DFT results

[LDA] Ga2AlAsS3 (Cm): volume = 21.4 Å³/atom
[WC] Ga3AlP2Bi2 (No. 156): volume = 25.9 Å³/atom
[vdW-DF2] BaSc2Ag3 (No. 123): density of states within about 0.2 eV of the Fermi level = 0.946 states/eV per atom
[r²SCAN] TaNO (C2/m): lowest optical phonon at the zone centre (negative if imaginary) = 71.71 cm⁻¹, mean electronic relative permittivity = 6.715, long-wavelength refractive index (mean over directions) = 2.591
[HSE] Al4Nb7Mo (No. 139): computed band gap = 0.00 eV
[BEEF-vdW] GdCo3B2 (No. 191): volume = 11.1 Å³/atom [experiment: volume = 11.15 Å³/atom (diffraction)]
[MACE-MPA-0 (machine-learned potential)] Ir2PtCuAl4 (No. 21): shear modulus (Hill average) = 82.62 GPa, Young's modulus (Hill average) = 216.6 GPa, Poisson's ratio (Hill average) = 0.311, longitudinal speed of sound in a polycrystal = 5.196 km/s, transverse speed of sound in a polycrystal = 2.722 km/s, elastic Debye temperature = 376.3 K
[r²SCAN] PtAu5 (No. 12), at 4 GPa: lowest optical phonon at the zone centre (negative if imaginary) = 61.60 cm⁻¹
[GGA-PBEsol] Hf2CSn (No. 166): volume = 17.1 Å³/atom
[GGA-PBEsol] GeSi2 (No. 74): volume = 20.9 Å³/atom
[HSE12s] LaCuZn2Ge (No. 42): volume = 19.4 Å³/atom
[LDA] MgZrRhZn (No. 216): elastic constant C44 = 62.04 GPa, Poisson's ratio (Hill average) = 0.353, longitudinal speed of sound in a polycrystal = 5.141 km/s, transverse speed of sound in a polycrystal = 2.450 km/s, elastic Debye temperature = 324.8 K
[GGA-PBEsol] Ba2CuZnGe2 (No. 187): Poisson's ratio (Hill average) = 0.268, longitudinal speed of sound in a polycrystal = 3.774 km/s, transverse speed of sound in a polycrystal = 2.123 km/s, elastic Debye temperature = 237.8 K
[r²SCAN] Mg2Cd5STe6 (R3m), -1.2% biaxial strain in the (0001) plane: volume = 32.8 Å³/atom
[GGA-PBEsol] HfMnCoRh (No. 216): density of states within about 0.2 eV of the Fermi level = 0.531 states/eV per atom, mean Fermi velocity = 3.124 10⁵ m/s, spin polarisation near the Fermi level = 9.53 %, shear modulus (Hill average) = 57.94 GPa, Young's modulus (Hill average) = 157.3 GPa, elastic constant C11 = 224.1 GPa
[r²SCAN] RbHO (No. 36): volume = 15.7 Å³/atom